Calculated properties

Calculations on fluorite CeO2 (biaxially strained by +1% in the (001) plane, cell otherwise fixed) with DFT-HSE06 yield a calculated E_gap of 3.48 eV. In the lab, unstrained CeO2 (Fm-3m) shows a band gap of 3.2 eV (bulk).
With DFT-PBEsol, we obtain for Ga6AlSb7 [Imm2] (at 3 GPa) a volume of 27.2 Å³ per atom.
Calculations on monoclinic Cr3Se4 [C2/m] (uniaxial strain ε = -0.8% along [010]) with PET-OMat-S (machine-learned potential) yield a strain-induced change in total energy of 0.327 meV per atom and a uniaxial tensile stress (negative in compression) of -0.679 GPa.
Calculations on Cu2In2HfSnO8 [Imm2] with DFT (LDA) (remark: doubtful: it includes the strain energy of another functional's geometry) yield a ΔEf of -1.89 eV/atom.
With DFT (LDA), we obtain for orthorhombic SnSiO4 [Cmmm] a total (electronic + ionic) dielectric constant of 12.6.
Calculations on monoclinic Ta3SbO10 [Pm] with DFT-PBEsol yield a volume of 16.6 Å³ per atom.
Calculations on hexagonal NbN [P63mc] (under 6 GPa pressure) with PET-MAD-S 1.6 (machine-learned potential) yield a volume of 12.7 Å³ per atom. Experimentally, NbN (Fm-3m) at ambient pressure has a volume of 10.52 Å³/atom (diffraction).
Calculations on vacancy-ordered double perovskite Cs2ZrI6 ((001)-plane biaxial strain: +0.8%) with DFT-PBEsol yield a strain-induced change in total energy of 0.242 meV per atom and a ⟨σ∥⟩ (tension positive) of 0.118 GPa.
Calculations on tetragonal Pb2ZrNbO6 [P4/mmm] with DFT-PBE yield a volume of 14.3 Å³ per atom.
With DFT-r2SCAN, we obtain for rhombohedral GaBN2 [R3m] a hole effective mass mh* harmonically averaged over directions of 0.562 m₀.
With DFT-PBEsol, we obtain for PbGeZrTiO6 [Pmm2] (on the lattice of SnPbZrTiO6) a mean distance to the closest neighbouring atom of 1.993 Å and an average distance from the Ge site to its 4 nearest neighbors of 2.193 Å.
With DFT-PBE, we obtain for cubic SrHF [F-43m] ((001)-plane biaxial strain: -1.5%) a volume of 16.5 Å³ per atom.
With revPBE, we obtain for LiCaIn2 [F-43m] a volume of 25.8 Å³ per atom.
Calculations on δ-MoN [P63mc] ((0001)-plane biaxial strain: +2%) with rSCAN (remark: doubtful: the average over energy may be far from the value at the Fermi level itself, and can even change the other way) yield an electronic density of states near the Fermi level (within about 0.4 eV) of 0.372 states/eV per atom.
With DFT-PBEsol, we obtain for Mn3Pt [Pm-3m] (remark: not the ground state) a C44 of 249.1 GPa, a largest atomic spin magnetic moment of 0.567 Bohr magnetons, a Poisson's ratio from the Hill-averaged bulk and shear moduli of 0.229, a vL (polycrystal) of 6.543 km/s, a polycrystalline transverse sound velocity of 3.878 km/s and a Debye temperature from elastic constants of 565.2 K. Experiment gives it an ordered moment of 3 μB (for Mn, give or take 0.3, at 77 K, by neutron diffraction, on a powder).
Calculations on tetragonal Sr2GaTaO6 [I4/m] (uniaxial strain ε = -3% along [001]) with DFT-PBEsol (remark: without LO-TO splitting) yield a highest phonon wavenumber at q = 0 (without LO–TO splitting) of 871 cm⁻¹.